Simulation summary

With PBE, we obtain for CsCu3TiSe4 (Ama2) an E_f of -0.7 eV per atom.
With r2SCAN, we obtain for Zr2Rh3Si (R-3m) a cell volume per atom of 16 Å³ per atom.
When TiPO4 (Cmcm) is measured, the volume is 11.09 Å³/atom (diffraction). With r2SCAN, we obtain for CrVO4-type TiPO4 a cell volume per atom of 11 Å³ per atom.
Calculations on TaMoO4 (I41md) with HSE06 yield a cell volume per atom of 12 Å³ per atom.
With r2SCAN, we obtain for Na4CdO3 (P-1) a D_calc of 3.52 g/cm^3 and a cohesive energy E_c of 3.07 eV per atom.
Calculations on NO3Cl (P21) with r2SCAN+D4 yield a D_calc of 1.97 g/cm^3.
Calculations on 2H-LiTaSe2 (P63/mmc) with r2SCAN yield a D_calc of 7.97 g/cm^3 and a cohesive energy E_c of 4.80 eV per atom.
Calculations on FeBeSi (Fdd2) with r2SCAN yield a G-modulus of 162 GPa and a modulus of elasticity in tension of 390 GPa.
Calculations on NaFe(SeO3)2 (P21/c) with r2SCAN yield a D_calc of 4.41 g/cm^3, an energy relative to competing phases of 12 meV per atom and a cohesive energy E_c of 4.05 eV per atom.
When LiV2O5 (Cmcm) is measured, the volume is 12.53 Å³/atom (diffraction). Calculations on LiV2O5 (Cmc21) with r2SCAN+U+rVV10 yield a cell volume per atom of 12 Å³ per atom.
Calculations on LiFeSiO4 (Pc) with r2SCAN+U yield an E_f of -2.4 eV per atom.
With r2SCAN, we obtain for Mn2Ge (P-62m) an E(lowest collinear) − E(noncollinear) of 0.0 meV per magnetic atom, an energy gain of noncollinear order at fixed geometry of 0.0 meV per magnetic atom, an energy gain of noncoplanar order over the lowest coplanar or collinear state of 0.0 meV per magnetic atom, an E(trial's own order) − E(lowest order found, collinear or not) of 0.0 meV per magnetic atom, a m_net per magnetic atom (spins free to rotate) of 3.13 μ_B and a magnetisation μ₀M with spins free to rotate of 1.73 T.